| formula | space group | system | theory | remark | result | observed |
|---|---|---|---|---|---|---|
| In2AlP3 | Imm2, orthorhombic | - | DFT-r2SCAN | without LO-TO splitting | top optical phonon 422 cm⁻¹ | - |
| CaPb2SnTe3S | Pm, monoclinic | - | DFT-r2SCAN | - | hole mass (harmonic mean over directions) 0.155 m_e | - |
| CdHg2S2Se | R3m, rhombohedral | - | DFT-HSE06 | - | volume 27.0 Å³ per atom | - |
| ZrV2C | Cmcm, orthorhombic | - | DFT-r2SCAN | - | volume 12.9 Å³ per atom | - |
| Mg6Co4ZnCdSi4 | Cm, monoclinic | - | SevenNet-l3i5 (machine-learned potential) | - | energy of formation -0.20 eV per atom | - |
| Mn2Au4Zn3 | C2/m | - | DFT-r2SCAN | - | mean distance from the Zn site to its 12 nearest neighbours 2.828 Å | - |
| HgMg2S3 | P3m1, trigonal | - | DFT-r2SCAN | - | mean electron mass 0.20 electron masses | - |
| Cr2ZrTiN4 | C2/m, monoclinic | ++− spin pattern | DFT-r2SCAN | - | net moment 0.03 μB per atom | - |
| 1T-molybdenum disulfide | P-3m1, trigonal | P = 4 GPa | r2SCAN+D3(BJ) | - | lattice constant a 3.186 Å; lattice constant c 5.635 Å; density 5.365 g/cm³; mean distance to the nearest neighbour 2.401 Å; shortest distance from Mo to its first shell of neighbours 2.401 Å; longest distance from Mo to its first shell of neighbours 2.401 Å | MoS2 (P-3m1) at ambient pressure: a = 3.19, c = 5.945 Å (single crystal, 293 K, single-crystal X-ray diffraction); MoS2 (hexagonal, molybdenite, P63/mmc) at ambient pressure: density = 5.06 g/cm³ (288 K) |
| TiGeO4 | I-4m2 | - | DFT-PBEsol | - | volume 11.1 Å³ per atom | - |
| AgLi2IrH6 | P-3m1, trigonal | - | SG4 | - | mean electron mass 0.49 electron masses | - |
| Zr6SnPb | Pm-3, cubic | - | MACE-MPA-0 (machine-learned potential) | without LO-TO splitting | top optical phonon 209 cm⁻¹ | - |
| ScB4Sb5 | I-4, tetragonal | - | PET-MAD-S 1.6+D3(BJ) (machine-learned potential) | - | bulk modulus 76 GPa | - |
| Mn4CoRh7Al4 | P-43m, cubic | same cell size and shape as Mn4CoCu7Al4 | DFT-r2SCAN | - | net moment 1.04 μB per atom | - |
| Ag3Sn | P63/mmc, hexagonal | biaxial ε∥ = +0.8%, (10-10) plane | DFT (LDA) | doubtful | density of states within about 0.2 eV of the Fermi level 0.274 states/eV per atom | - |
| Ru6PtPd | Fm-3m, cubic | same cell size and shape as Fe6PtPd | PBEsol+DMFT | - | largest lasting moment of a d shell in the paramagnet 0.134 μB; largest instantaneous moment of a d shell 1.557 μB; mass enhancement of the quasiparticles 1.193 | - |
| NpSi3 | P4/mmm, tetragonal | biaxial ε∥ = +1.6%, (001) plane | PBEsol+D3(BJ) | - | net moment 0.00 μB per atom | - |
| Mn3Fe2Pt | P3m1, trigonal | - | optB88-vdW | not the ground state | net moment 2.59 μB per atom | - |
| LuIn2 | P6/mmm | - | mBEEF | - | volume 23.8 Å³ per atom | - |
| HgZnS2 | P63mc, hexagonal | same cell size and shape as HgZnSe2 | Stillinger-Weber (force field) | - | elastic constant C44 25.61 GPa; Poisson's ratio (Hill average) 0.273; longitudinal speed of sound in a polycrystal 4.133 km/s; transverse speed of sound in a polycrystal 2.308 km/s; elastic Debye temperature 260.7 K | - |
| PbMoSe4 | P-1, triclinic | - | PET-OMat-S (machine-learned potential) | doubtful: it relaxed to a cell whose proportions differ from the given one's by over 8% | lowest optical phonon at the zone centre (negative if imaginary) 27.90 cm⁻¹ | - |
| K2NiCoH6 | P-3m1 | - | DFT-PBEsol | - | volume 12.2 Å³ per atom | - |
| Fe2NiB2 | P4/mbm | - | PBEsol+SOC | - | density of states within about 0.2 eV of the Fermi level 0.854 states/eV per atom; largest spin moment on one atom 1.460 μB; largest orbital moment on one atom, in size 0.018 μB | - |
| PtNi3Si4 | Cmc21 | +1.5% shear strain between [100] and [010] | optB88-vdW | - | density of states within about 0.4 eV of the Fermi level 0.294 states/eV per atom | - |